Calculations on rhombohedral V2PdNiSi2 [R3m] with PET-OMat-S (machine-learned potential) yield an isotropic shear modulus μ (Hill approximation) of 18.76 GPa, a Hill-averaged Young's modulus of 53.89 GPa, a C11 of 176.7 GPa, a C12 of 114.4 GPa, a C13 of 124.9 GPa and a C33 of 190.4 GPa.
Calculations on tetragonal Sc3TiAl2O9 [P4/mmm] with LDA (remark: doubtful: it includes the strain energy of another functional's geometry) yield a formation energy from the elements of -3.19 eV atom⁻¹.
Calculations on monoclinic NbWS4 [Cm] (biaxial ε∥ = +2%, (100) plane) with PBE+D3(BJ) yield an average volume per atom of 18.4 Å³ per atom.
With HSE06@PBE, we obtain for InY4AlN6 [P3m1] a calculated energy band gap of 1.98 eV.
Calculations on TiNiSi4 [F222] (at 10 GPa) with PW91 yield a density of electronic states g(E) within roughly 0.2 eV on either side of the Fermi level of 0.545 states/eV per atom.
With revTPSS, we obtain for cubic Li2AuSn [F-43m] (biaxial ε∥ = +1.2%, (111) plane) a calculated energy band gap of 0.00 eV.
Calculations on cubic AlSb [F-43m] (+1.5% uniaxial deformation along [001]) with PBEsol yield a mass per unit volume of 4.214 g/cm^3, an average nearest-neighbour interatomic distance of 2.670 Å, a shortest Sb–neighbor distance in the first coordination shell of 2.670 Å, a maximum distance from Sb to its first-shell neighbors of 2.670 Å and a strain averaged over the two transverse directions of -0.482 %. In the lab, unstrained AlSb (F-43m) shows a density of 4.26 g/cm³ (300 K).
Calculations on rhombohedral ordered Sn0.25Ge0.125Si0.625 [R3m] (biaxial ε∥ = +2%, (100) plane) with PBEsol yield a unit-cell edge length c of 81.31 Å, a mass per unit volume of 3.834 g/cm^3, an average nearest-neighbour interatomic distance of 2.441 Å, a shortest Sn–neighbor distance in the first coordination shell of 2.542 Å, a maximum distance from Sn to its first-shell neighbors of 2.689 Å and an out-of-plane strain normal to (100) of -1.107 %.
Calculations on rhombohedral SnSi11 [R3] (biaxial ε∥ = +3%, (0001) plane) with LDA yield an average volume per atom of 21.7 Å³ per atom.
With PBE+D3(BJ), we obtain for AlB5Sb6 [Amm2] a mass per unit volume of 4.891 g/cm^3, an average nearest-neighbour interatomic distance of 2.185 Å, a unit-cell edge length a of 7.179 Å, a b lattice parameter of 3.810 Å, a unit-cell edge length c of 20.15 Å and an average first-shell bond length around the Sb site of 2.180 Å.
With PBEsol, we obtain for orthorhombic Hf3NbN4 [Cmmm] a mass per unit volume of 12.69 g/cm^3, an average nearest-neighbour interatomic distance of 2.225 Å, a unit-cell edge length a of 6.334 Å, a b lattice parameter of 8.950 Å, a unit-cell edge length c of 3.159 Å and a mean Hf-site bond distance (CN = 6) of 2.230 Å.
Calculations on 1T-SnS2 with PET-OMat-S+D3(BJ) (machine-learned potential) yield a C44 of 9.90 GPa and a polycrystalline Poisson's ratio ν (Hill average) of 0.248.
With GFN1-xTB (tight binding), we obtain for trigonal ordered Sn0.125Ge0.25Si0.625 [P3m1] (external pressure of 2 GPa) a density of electronic states g(E) within roughly 0.2 eV on either side of the Fermi level of 0.112 states/eV per atom.
Calculations on B1 ZrN with PBE yield a C44 of 118.7 GPa, a polycrystalline Poisson's ratio ν (Hill average) of 0.251, an aggregate compressional wave velocity VP of 7.910 km s⁻¹, a speed of sound (shear waves, polycrystal) of 4.560 km s⁻¹ and an elastic-constant Debye temperature TD of 657.6 K. Measurements on it find a C44 of 138 GPa (rock salt), a Poisson's ratio of 0.25 and a Debye temperature of 515 K (calorimetric).
Calculations on SnZnS2 [Pm] with rev-vdW-DF2 yield an average volume per atom of 24.8 Å³ per atom.
Calculations on rhombohedral RbBe2BO3F2 [R32] (keeping the CsBe2BO3F2 lattice) with HSE06@PBE yield a calculated direct band gap of 7.186 eV. As measured, unstrained RbBe2BO3F2 (R32) has an optical gap of 8.18 eV (UV absorption edge).